InAl3N4 [P3m1, #156] | GW (G0W0 from r2SCAN) | calculated E_g (direct) 2.854 eV
ilmenite CdSnO3 [R-3] | evGW0@r2SCAN | calculated E_g (direct) 2.792 eV; vs experimental value: band gap 3.07 eV (ilmenite)
Ba2ZnF6 [P-3m1, #164], +1.5% [0001] uniaxial strain, lateral dimensions fixed | HSE06 | calculated E_g (direct) 8.244 eV
Al2BAs3 [Imm2, #44], (100) biaxial strain, ε_∥ = +1%, ε_⊥ = 0 | HSE03 | calculated E_g (direct) 1.588 eV | ΔE vs. the undeformed cell 2.851 meV per atom | mean in-plane stress σ_∥ (positive = tensile) 2.306 GPa
SrCaNI [R3m, #160], using the SrCaNBr cell parameters | RS-DDH | calculated E_g (direct) 3.181 eV
ZnSnPAs [R3m, #160] | HSE06 | calculated E_g (direct) 0.553 eV | hole effective mass (harmonic mean over directions) 0.160 m0
RbK4CuO2Te [P4/mmm, #123] | MGGAC | calculated E_g (direct) 1.572 eV
PdSiS3 [C2/m] | PBEsol+SOC | calculated E_g (direct) 1.341 eV
Ba3Zr2SnO9 [P-3m1, #164] | HISS+SOC | calculated E_g (direct) 6.526 eV
Li2CaCl2Br2 [Cmmm, #65] | r2SCAN | calculated E_g (direct) 5.389 eV
lanthanum disulfide (LaS2) [C2/m, #12] | DD-RSH-CAM | calculated E_g (direct) 3.727 eV
ThTeF2 [Pmmn, #59], -2.4% [001] uniaxial strain, lateral dimensions fixed | OFR2 | calculated E_g (direct) 1.579 eV
GaSc4N5 [Imm2, #44] | r2SCAN | calculated E_g (direct) 2.985 eV
InAlS3 [R3c, #161], ε_[0001] = -1.5%, uniaxial | DSH | calculated E_g (direct) 3.021 eV
MgCu2SiS4 [I-42m, #121], under biaxial strain of +2.25% in the (001) plane | ωB97X | calculated E_g (direct) 7.641 eV; vs experimental value: unstrained MgCu2SiS4 (Pmn21): band gap 3.2 eV (powder, UV/Vis/NIR diffuse reflectance)
Rb3YCl6 [R-3, #148] | HSE06 | calculated E_g (direct) 6.565 eV
YAgTe2 [P3m1, #156] | HSE06 | calculated E_g (direct) 2.308 eV
K2HfH6 [P-62m, #189], under biaxial strain of +1% in the (0001) plane | HSE06 | calculated E_g (direct) 5.246 eV
SrAl2P2 [P63/mmc] | HSE06 | calculated E_g (direct) 2.016 eV
magnesium indium selenide (MgIn2Se4) [I-42m, #121] | HSE06 | calculated E_g (direct) 1.997 eV
NaCuHgSnSe4 [I-4, #82], under biaxial strain of -1.2% in the (110) plane | SCAN0 | calculated E_g (direct) 1.536 eV
InGa2BP4 [R3m] | r2SCAN-L | calculated E_g (direct) 0.367 eV
Al2GeS [I-42d], -1% biaxial strain in the (110) plane | PBE0+SOC | calculated E_g (direct) 2.698 eV | ΔE vs. the undeformed cell 2.047 meV per atom | mean in-plane stress σ_∥ (positive = tensile) -1.508 GPa
ilmenite-type SnTiO3 [R-3, #148] | HISS | calculated E_g (direct) 3.159 eV
ScAlN2 [R-3m, #166] | PBE0 | calculated E_g (direct) 3.395 eV
alpha-lead(II) oxide, under biaxial strain of +3% in the (110) plane | B3PW91 | calculated E_g (direct) 3.423 eV; vs experimental value: unstrained PbO (P4/nmm): smallest direct gap 2.84 eV (300 K, optical absorption)
GaAl5P6 [P-4m2], at 3 GPa | GW (G0W0 from HSE06) | calculated E_g (direct) 2.423 eV
YNbS4 [I41/a, #88] | HSE06 | calculated E_g (direct) 1.707 eV
rubidium hydrosulfide (RbHS) [R3m, #160] | PBEsol+D3(BJ)+SOC | calculated E_g (direct) 2.908 eV
InGaN2 [R-3m, #166], under biaxial strain of +1.6% in the (10-10) plane | HSE06 | calculated E_g (direct) 1.694 eV; vs experimental value: In0.5Ga0.5N (alloy, wurtzite, P63mc): band gap 1.75 eV (film, 295 K, optical absorption)
InAl2P2As [Cm, #8], using the InAl2P2Sb cell parameters | r2SCAN+D3(BJ) | calculated E_g (direct) 1.759 eV
InAl5N4As2 [R3, #146], under biaxial strain of +0.8% in the (0001) plane | PBE0 | calculated E_g (direct) 3.056 eV